Within PBEsol, Ti₂NbVN₄ in R3m (biaxial ε_∥ = +3%, (10-10) plane) is found to have a D(E) averaged from about 0.2 eV below to about 0.2 eV above E_F of 0.554 states/eV per atom, a strain energy per atom of 29.00 meV/atom and a mean biaxial stress (tension positive) of 15.78 GPa.

2H-CrSe₂ was studied in PBE, where its calculated minimum direct energy gap equals 0.734 eV. In experiments on CrSe2 (1H (trigonal prismatic) monolayer, P63/mmc), the band gap is 0.75 eV (monolayer, film, nanostructure, scanning tunneling spectroscopy).

Hf4CN3 in Pmmm (-1.2% uniaxial strain along [001]) was studied in PBE, where its D(E) averaged from about 0.2 eV below to about 0.2 eV above E_F equals 0.279 states/eV per atom, its strain energy per atom equals 2.164 meV/atom and its applied uniaxial stress (σ > 0 for tension) equals -4.877 GPa.

Ag₂LiScCl₆ in Fm-3m was studied in MS2 (remark: doubtful: it includes the strain energy of another functional's geometry), where its ΔE_f equals -1.25 eV per atom.

Within MACE-MPA-0 (machine-learned potential), Ta₃W₃N₄ in P4mm is found to have a shear modulus (VRH average) of 97.02 GPa, an isotropic Young's modulus in the Voigt–Reuss–Hill (VRH) scheme of 262.4 GPa, an elastic stiffness constant C11 of 506.6 GPa, an elastic stiffness constant C12 of 348.6 GPa, an elastic stiffness constant C13 of 195.6 GPa and an elastic stiffness constant C33 of 326.3 GPa.

SrPbZr₂O₆ in Pmm2 was studied in LDA (remark: doubtful), where its electron effective mass equals 0.67 m_e.

Sc₂Ni₁₂P₇ in P-6 was studied in PBE, where its magnetic moment per atom equals 0.00 μB per atom.

Within r2SCAN+D3(BJ), ZrTiSe₄ in P2/m (biaxial ε_∥ = +0.75%, (100) plane) is found to have a lattice parameter a of 6.058 Å, a unit-cell edge length b of 3.698 Å, a unit-cell edge length c of 6.408 Å, a volumetric mass density of 5.263 g cm⁻³, a mean nearest-neighbor separation of 2.596 Å and a shortest Ti–X distance (X in the first shell) of 2.579 Å.

GeSiO4 in Cc (-1.6% biaxial strain in the (001) plane) was studied in revPBE, where its strain energy per atom equals 1.936 meV/atom and its mean biaxial stress (tension positive) equals -1.241 GPa.

Within r2SCAN, Hf₃Ti₂Ga₃ in P6₃/mcm is found to have a lattice parameter a of 7.822 Å, a unit-cell edge length c of 5.443 Å, a volumetric mass density of 9.678 g cm⁻³, a mean nearest-neighbor separation of 2.722 Å, a shortest Ti–X distance (X in the first shell) of 2.721 Å and a maximum distance from Ti to its first-shell neighbors of 2.753 Å.

Within PBE+D3(BJ), CuO in P6₃/mmc (biaxial ε_∥ = +1%, (0001) plane) is found to have a (0001) out-of-plane strain of -1.432 %.

Si7C6Ge in R3m was studied in GFN1-xTB (tight binding), where its lowest Γ-point phonon frequency excluding acoustic modes (imaginary reported as negative) equals 39.87 cm^-1.

WMo3S8 in P-6m2 was studied in GFN1-xTB (tight binding) (remark: doubtful: it relaxed to a cell whose proportions differ from the given one's by over 8%), where its V/N equals 17.6 Å^3/atom.

gamma-Ge3N4 in Fd-3m was studied in PBEsol, where its V/N equals 10.0 Å^3/atom.

Within PBE, cubic Li3Bi in Fm-3m (+2.4% biaxial strain in the (001) plane) (remark: without LO-TO splitting) is found to have a highest optical phonon frequency at Γ of 325 cm^-1.

Within HSE06, NaCuSe in P4/nmm is found to have a calculated minimum direct energy gap of 1.256 eV.

Cu₆Zn in R-3m (biaxial ε_∥ = +1.5%, (0001) plane) was studied in PET-OMat-S (machine-learned potential), where its V/N equals 12.3 Å^3/atom.

Within CHGNet 0.3.0 (machine-learned potential), SrLaFeTiO₆ in F-43m is found to have a V/N of 12.3 Å^3/atom.

SiNb₃C₂N₂ in P-6m2 was studied in PBE, where its volumetric mass density equals 7.021 g cm⁻³, its mean nearest-neighbor separation equals 2.140 Å, its lattice parameter a equals 2.987 Å, its unit-cell edge length c equals 10.98 Å and its ⟨d_NN⟩ (Si site, 6-fold coordination) equals 2.095 Å.

Zn₂SSe in P3m1 was studied in PBEsol, where its lattice parameter a equals 3.877 Å, its unit-cell edge length c equals 25.42 Å, its volumetric mass density equals 4.853 g cm⁻³, its mean nearest-neighbor separation equals 2.356 Å, its shortest S–X distance (X in the first shell) equals 2.312 Å and its maximum distance from S to its first-shell neighbors equals 2.353 Å.

Zn₂SeTe in R-3m was studied in MACE-MPA-0 (machine-learned potential) (remark: without LO-TO splitting), where its highest optical phonon frequency at Γ equals 152 cm^-1.

MgZn₄S₅ in R3m (biaxial ε_∥ = +1%, (0001) plane) was studied in LDA, where its hole eff. mass (directional harmonic avg.) equals 0.425 m_e, its strain energy per atom equals 1.653 meV/atom and its mean biaxial stress (tension positive) equals 1.509 GPa.

cotunnite-type CaH₂ (biaxial ε_∥ = -2.4%, (010) plane) was studied in PBE, where its V/N equals 11.5 Å^3/atom. Experiment gives unstrained CaH2 (Pnma) a volume of 12.25 Å³/atom (150 K, diffraction).

Within LDA, PtInGa in F-43m is found to have a D(E) averaged from about 0.2 eV below to about 0.2 eV above E_F of 0.381 states/eV per atom and a mean carrier speed at the Fermi energy of 10.84 10⁵ m/s.